Simulation summary

Calculations on a neutral Lu vacancy in CaLu2O4 (space group Fd-3m) (supercell of 28 atoms) with HSE06 yield a theoretical width of the largest electronic gap close to E_F of 3.711 eV, a theoretical HOMO-LUMO gap of 0.000 eV, a total spin magnetic moment of the cell of 3 μB and a maximum local spin moment of 0.510 μB.
With HSE06, we obtain for a neutral Cd vacancy (next to 2 S and 4 Se) in Cd2SSe (space group P-1) (supercell of 36 atoms) a theoretical width of the largest electronic gap close to E_F of 0.975 eV and a theoretical HOMO-LUMO gap of 0.000 eV.
Calculations on Ga4NP2As (space group Pmm2) with mBEEF yield a theoretical width of the largest electronic gap close to E_F of 0.601 eV and a theoretical HOMO-LUMO gap of 0.601 eV.
With r2SCANh, we obtain for ZrSSe (space group P63mc) a theoretical width of the largest electronic gap close to E_F of 1.500 eV and a theoretical HOMO-LUMO gap of 1.500 eV. In experiments on ZrSSe (P-3m1), the band gap is 1.46 eV (single crystal, n-type, approximate).
With r2SCAN+rVV10, we obtain for neutral Pb on the Br site (next to 3 Pb) in a sheet of CaPb2Br6 (supercell of 27 atoms) a theoretical width of the largest electronic gap close to E_F of 1.445 eV and a theoretical HOMO-LUMO gap of 1.025 eV.
Calculations on a neutral Al vacancy (4-fold site) in GaAlS3 (space group P1) (supercell of 30 atoms) with HSE06@PBE yield a theoretical width of the largest electronic gap close to E_F of 1.056 eV, a theoretical HOMO-LUMO gap of 1.049 eV, a total spin magnetic moment of the cell of 1 μB and a maximum local spin moment of 0.292 μB.
With rSCAN, we obtain for Si substituting for B (site 2 of 4) in B3P2As (space group Pmm2) (1 in 12) a theoretical width of the largest electronic gap close to E_F of 1.032 eV and a theoretical HOMO-LUMO gap of 0.000 eV.
Calculations on CdZn3O4 (space group Pmm2) with HSE06 yield a theoretical width of the largest electronic gap close to E_F of 1.831 eV and a theoretical HOMO-LUMO gap of 1.831 eV. In experiments on CdZn3O4 (alloy, P63mc), the band gap is 2.46 eV (film, near-band-edge luminescence).
Calculations on a substitutional Cd impurity at the Cu site (site 2 of 2) in Rb2Cu2TiTe4 (space group C222) (site fraction 1/8) with r2SCAN yield a theoretical width of the largest electronic gap close to E_F of 0.879 eV and a theoretical HOMO-LUMO gap of 0.000 eV.
With B3LYP, we obtain for a neutral B vacancy in Ga2Al3BN6 (space group R3) (supercell of 48 atoms) a theoretical width of the largest electronic gap close to E_F of 2.951 eV, a theoretical HOMO-LUMO gap of 1.587 eV, a total spin magnetic moment of the cell of 3 μB and a maximum local spin moment of 0.552 μB.
Calculations on a neutral In vacancy (site 1 of 2) in In3Ga5Sb8 (space group P-4m2) (32-atom cell) with r2SCAN+D3(BJ)-ATM yield a theoretical width of the largest electronic gap close to E_F of 0.208 eV and a theoretical HOMO-LUMO gap of 0.000 eV.
With HSE06, we obtain for a substitutional Sb impurity at the Se site in Ag2TeS2Se (space group Cmc2_1) (site fraction 1/4) a theoretical width of the largest electronic gap close to E_F of 1.052 eV and a theoretical HOMO-LUMO gap of 0.000 eV.
With LDA, we obtain for a neutral B interstitial in GaAlBAs3 (space group Cm) (36-atom cell) a theoretical width of the largest electronic gap close to E_F of 0.769 eV and a theoretical HOMO-LUMO gap of 0.000 eV.
With PBEsol, we obtain for a substitutional Nb impurity at the La site in orthorhombic LaGaO3 (space group Pnma) (site fraction 1/8) a theoretical width of the largest electronic gap close to E_F of 3.046 eV and a theoretical HOMO-LUMO gap of 0.139 eV. Measurements on undoped LaGaO3 (Pnma) find a band gap of 4.4 eV.
With TASK, we obtain for I substituting for Br in WCl3Br (space group C2/m) (1 in 6) a theoretical width of the largest electronic gap close to E_F of 0.987 eV and a theoretical HOMO-LUMO gap of 0.548 eV.
Calculations on Zn17BS18 (space group R3m) with LDA yield a theoretical width of the largest electronic gap close to E_F of 1.973 eV and a theoretical HOMO-LUMO gap of 0.000 eV.
With TASK, we obtain for neutral Ga on the Sb site (site 3 of 6) in Ga5AlSb6 (space group Pm) (supercell of 24 atoms) a theoretical width of the largest electronic gap close to E_F of 0.494 eV and a theoretical HOMO-LUMO gap of 0.000 eV.
With LDA, we obtain for a substitutional S impurity at the Br site in YHBrI (space group P6_3mc) (site fraction 1/8) (remark: doubtful: the moment doesn't fit the electron count, so bands are partly filled on this k-mesh) a theoretical width of the largest electronic gap close to E_F of 2.824 eV and a theoretical HOMO-LUMO gap of 0.000 eV.
Calculations on HfAuAl (space group F-43m) with LC-ωPBE yield a theoretical width of the largest electronic gap close to E_F of 4.860 eV and a theoretical HOMO-LUMO gap of 4.860 eV.
With optB88-vdW, we obtain for Pb substituting for As in SrAs (space group P-6m2) (4.17% Pb) a theoretical width of the largest electronic gap close to E_F of 0.289 eV and a theoretical HOMO-LUMO gap of 0.000 eV.
With HSE06, we obtain for a neutral interstitial Cu atom in Cs2SrMgBi2 (space group P-4m2) (supercell of 24 atoms) a theoretical width of the largest electronic gap close to E_F of 0.943 eV and a theoretical HOMO-LUMO gap of 0.000 eV.
Calculations on a substitutional P impurity at the N site (next to 1 Al and 3 Ga) in InGa5Al2N8 (space group P-4m2) (site fraction 1/16) with HSE06 yield a theoretical width of the largest electronic gap close to E_F of 2.359 eV and a theoretical HOMO-LUMO gap of 2.359 eV.
With HISS, we obtain for a substitutional Mg impurity at the Li site in a sheet of Li2PdI6 (site fraction 1/8) (remark: doubtful: differences from other cells or methods may come from unequal k-meshes, smearings or other settings) a theoretical width of the largest electronic gap close to E_F of 0.856 eV, a theoretical HOMO-LUMO gap of 0.288 eV and a maximum local spin moment of 0.435 μB.
Calculations on La2FeAlO6 (space group C2/m) with HSE06 (remark: not the ground state) yield a theoretical width of the largest electronic gap close to E_F of 3.614 eV, a theoretical HOMO-LUMO gap of 3.614 eV and a maximum local spin moment of 4.154 μB.